ZrTa₄C₅ (C2/m) by PBE => minimum first-shell distance around Zr 2.299 Å, maximum first-shell bond length around zirconium 2.307 Å
Mg₃SSe₂ (I4̄m2) by PBE => average electron effective mass 0.22 m0
Ga₇AlP₈ (P3m1) by PBEsol (remark: doubtful) => average electron effective mass 0.34 m0
CoAg (P3m1), spins ferromagnetic by LDA => calculated bandgap energy 0.00 eV
NiSi (Pmmn), -2.4% biaxial strain in the (100) plane by PBEsol (remark: without LO-TO splitting) => highest phonon wavenumber at q = 0 (without LO–TO splitting) 450 cm⁻¹; vs lab value: NiSi (Pnma): highest zone-centre phonon 398 cm⁻¹ (film, Raman scattering at room temperature)
Mn5B3O9F (Cm) by PBE+U => mean atomic volume 11.2 Å³ per atom
cubic SrRuO3 (Pm-3m), at 7.5 GPa by PBEsol => DOS spin polarization near E_F 8.90 %, maximum spin magnetic moment on a single atom 0.530 μB; vs lab value: SrRuO3 (Pnma): ordered moment 1.4 μB (for Ru, at a low temperature, by neutron diffraction, on a powder)
B2 IrAl (Pm3̄m) by PBEsol => mass per unit volume 13.57 g/cm3, mean nearest-neighbour distance 2.593 Å, unit cell dimension a 2.994 Å, mean Ir-site bond distance (CN = 8) 2.593 Å; vs lab value: density 13.709 g/cm³ (X-ray), a = 2.988 Å (polycrystal, X-ray diffraction)
CuGaS₂ (I4̄2d), on the lattice of CuGaSe2 by PBE => mean nearest-neighbour distance 2.450 Å, mean S-site bond distance (CN = 4) 2.457 Å
MoW₃S₆Se₂ (Cm), -1.6% uniaxial strain along [001] by PBE+D3(BJ) => unit cell dimension a 25.20 Å, unit-cell edge length b 3.194 Å, cell parameter along the c axis 5.425 Å, mass per unit volume 7.771 g/cm3, mean nearest-neighbour distance 2.415 Å, minimum first-shell distance around S 2.384 Å
Ag₂Bi (P6/mmm) by PBE => unit cell dimension a 4.940 Å, cell parameter along the c axis 3.230 Å, mass per unit volume 10.33 g/cm3, mean nearest-neighbour distance 2.978 Å
HfZrN2 (P4/mmm), -1% uniaxial strain along [100] by rev-vdW-DF2 => DOS near E_F (about ±0.2 eV) 0.309 states/eV per atom, Fermi velocity averaged over the Fermi surface 10.11 10⁵ m/s, elastic strain energy 1.259 meV/atom, uniaxial stress (tension positive) -3.496 GPa
Ge3CO8 (Cmmm) by SevenNet-l3i5 (machine-learned potential) (remark: doubtful: it relaxed to a cell whose proportions differ from the given one's by over 8%) => softest optical mode frequency at q = 0 (negative if unstable) -401.2 cm⁻¹
antiperovskite Ca₃SnO (Pm3̄m), -1.5% biaxial strain in the (001) plane by optB86b-vdW => elastic strain energy 4.297 meV/atom, mean in-plane normal stress in the tension-positive convention -2.120 GPa
KLaHf₂O₆ (P4/mmm) by PW91 => average electron effective mass 0.63 m0
VS2, sheet by PBEsol => mean nearest-neighbour distance 2.331 Å, vertical height h between the lowest and highest atoms 2.950 Å, unit cell dimension a 3.126 Å, mean S-site bond distance (CN = 3) 2.331 Å
AlB₃N₄ (P3m1), -1% biaxial strain in the (11-20) plane by GW (G₀W₀@PBE) => calculated bandgap energy 5.06 eV
Ti3V3C4Si2 (P3m1) by PBEsol => mean atomic volume 11.0 Å³ per atom
WMo₃Te₈ (P6̄m2), +3% uniaxial strain along [0001], other dimensions held by rev-vdW-DF2 => average electron effective mass 0.51 m0
Cd₃B₂Ge₃C₂ (P6̄m2), at 6 GPa by r2SCAN => unit cell dimension a 3.553 Å, cell parameter along the c axis 13.52 Å, mass per unit volume 6.752 g/cm3, mean nearest-neighbour distance 2.161 Å, minimum first-shell distance around B 2.149 Å, maximum first-shell bond length around boron 2.149 Å
rhombohedral Sb, +2% uniaxial strain along [11-20] by PET-OMAD-S (machine-learned potential) (remark: without LO-TO splitting) => highest phonon wavenumber at q = 0 (without LO–TO splitting) 133 cm⁻¹; vs lab value: unstrained Sb (rhombohedral beta-phase (grey arsenic type), R-3m): highest zone-centre phonon 149.2 cm⁻¹ (Raman spectroscopy)
Pb₂ZrTiO₆ (P4mm), -1.2% biaxial strain in the (001) plane by PET-OMat-S (machine-learned potential) (remark: without LO-TO splitting) => highest phonon wavenumber at q = 0 (without LO–TO splitting) 812 cm⁻¹
VZr₂N₃ (I4/mmm), on the lattice of HfZr2N3 by r2SCAN => magnetic moment 0.41 μB per atom
CsRbSr₂Cl₆ (Amm2) by PBE => mean atomic volume 34.4 Å³ per atom